Computed values

tetragonal SiO₂ (I-42d), +3% axial strain in the [110] direction by hybrid DFT (HSE06) => mean atomic volume 16 Å³/atom [experimental value: unstrained SiO2 (P3221): volume = 12.56 Å³/atom (diffraction)]
trigonal AlSrCsI₆ (P312) by DFT (r2SCAN) => orientationally averaged electronic relative permittivity εr,∞ 3.038, polarization-averaged long-wavelength refractive index 1.743, birefringence (ne − no) -0.110